Computed values

| Compound | Space group | Case | Functional | Remark | Result | measured |
|---|---|---|---|---|---|---|
| rhombohedral Au2Mg3 | No. 166 | - | PBEsol | - | V/N 19.4 A^3/atom | - |
| tetragonal Ni5CuAl4 | No. 123 | - | HSE06 | - | lowest optical phonon frequency at Γ (imaginary shown as negative) 94.54 cm^-1 | - |
| trigonal VW4S6Se4 | No. 156 | - | HISS | - | net spin moment 0.11 μB per atom | - |
| C2H12Tl2N2 | P21/c | - | PET-MAD-S 1.6+D3(BJ) (machine-learned potential) | - | E_form 0.13 eV/atom | - |
| UCuBi2 | P4/nmm | - | AM05 | not the ground state | near-Fermi-level density of states (DOS, window half-width ≈ 0.2 eV) 2.459 states/eV per atom; spin polarization around the Fermi energy 87.20 %; largest local magnetic moment (spin contribution) 2.279 μB | - |
| monoclinic ZnAl2SnN4 | No. 8 | - | WC | - | electron effective mass 0.20 m_0 | - |
| corundum-type Mg4Ta2O9 | P-3c1 | +1% biaxial strain in the (11-20) plane | HSEsol | - | calculated energy gap 5.84 eV | - |
| L10 PdFe | No. 123 | - | PBEsol | not the ground state | net spin moment 0.00 μB per atom | Fe0.5Pd0.5 (alloy, Fm-3m): saturation moment per atom = 1.586 μB |
| Ga2SeS | P2/m | +1% uniaxial strain along [010] | AK13 | - | calculated E_g^dir 2.280 eV | - |
| Zr3NbTa6Si8 | P1 | - | PBEsol | - | density ρ 9.636 g/cm³; nearest-neighbor distance averaged over all atoms 2.544 Å; length of lattice vector a 6.638 Å; lattice constant b 6.789 Å; cell parameter along the c axis 6.795 Å; average Nb-site bond length (7 nearest neighbors) 2.787 Å | - |
| tetragonal ordered Zr0.5Ti0.5NiSi | No. 115 | - | r2SCAN | - | V/N 15.2 A^3/atom | - |
| orthorhombic ordered Sn0.5Si0.5C3 | No. 38 | uniaxial [010] strain of -2% | r2SCAN+rVV10 | doubtful: two programs disagree under rev-vdW-DF2 | cell parameter along the c axis 13.68 Å | - |
| ZnSiCl6 | R-3 | - | DD-r2SCANH | - | calculated energy gap 4.62 eV | - |
| orthorhombic Fe7Co | No. 47 | - | PET-OMat-S (machine-learned potential) | - | incompressibility 141 GPa | - |
| cubic LiSbF6 | No. 225 | - | PBEsol | - | incompressibility 33 GPa | - |
| triclinic NbZrW2C4 | No. 2 | - | HSE06 | - | near-Fermi-level density of states (DOS, window half-width ≈ 0.4 eV) 0.298 states/eV per atom | - |
| rhombohedral SbGaCl6 | No. 148 | - | SevenNet-0 (machine-learned potential) | without LO-TO splitting | ω_max(Γ) 290 cm^-1 | - |
| trigonal Ga6NP4As | No. 156 | - | GFN1-xTB (tight binding) | - | polycrystalline shear modulus in the Voigt-Reuss-Hill approximation 35.61 GPa; polycrystalline Young's modulus (Hill) 91.00 GPa; elastic stiffness coefficient c11 122.3 GPa; elastic stiffness coefficient c12 47.94 GPa; elastic stiffness coefficient c13 34.87 GPa; elastic stiffness coefficient c33 134.7 GPa | - |
| tetragonal MgMn2Rh3 | No. 123 | - | r2SCAN | - | E_form -0.45 eV/atom | - |
| monoclinic ordered Pt3Te0.5Se3.5 | No. 8 | - | r2SCAN | - | near-Fermi-level density of states (DOS, window half-width ≈ 0.4 eV) 0.320 states/eV per atom | - |
| trigonal W2Mo2CrN5 | No. 156 | - | PET-OMat-S (machine-learned potential) | - | V/N 10.0 A^3/atom | - |
| MgCoIrSn | F-43m | - | M06-SX | - | net spin moment 0.38 μB per atom | - |
| tetragonal Rh4AuMg3 | No. 141 | - | PET-MAD-S 1.6 (machine-learned potential) | - | incompressibility 145 GPa | - |
| orthorhombic CrMnSb2O8 | No. 65 | - | TM | - | near-Fermi-level density of states (DOS, window half-width ≈ 0.4 eV) 0.132 states/eV per atom; spin polarization around the Fermi energy 78.46 %; largest local magnetic moment (spin contribution) 3.604 μB | - |
| tetragonal Pt3Ni5 | No. 123 | - | PBEsol | - | net spin moment 0.54 μB per atom | - |
| triclinic C9H11ClN2O | No. 2 | P = 1.5 GPa | SCAN+rVV10 | doubtful | hole effective mass m_h* harmonically averaged over directions 1.667 m_0 | - |
| In2AlGa2P4As | Cm | -1.2% uniaxial strain along [100] | r2SCAN | - | hole effective mass m_h* harmonically averaged over directions 0.336 m_0; E(ε) − E(0) 1.363 meV per atom; uniaxial tensile stress (negative in compression) -1.539 GPa | - |
| cubic NbO | No. 221 | - | SCAN | - | near-Fermi-level density of states (DOS, window half-width ≈ 0.2 eV) 0.323 states/eV per atom | - |
| orthorhombic TaTiCo3Al3 | No. 25 | - | AM05 | doubtful: it includes the strain energy of another functional's geometry | E_form -0.27 eV/atom | - |
| tetragonal ordered ScBiTe0.5Se0.5 | No. 99 | +2% isotropic strain within the (100) plane | PET-OMAD-S (machine-learned potential) | - | V/N 25.8 A^3/atom | - |
| tetragonal LaAuIn5 | No. 123 | - | SevenNet-0 (machine-learned potential) | without LO-TO splitting | ω_max(Γ) 120 cm^-1 | - |
| rhombohedral TiAlO3 | No. 148 | ε_biax = +1.5% in the (0001) plane, all other strains zero | PBEsol | - | net spin moment 0.20 μB per atom | - |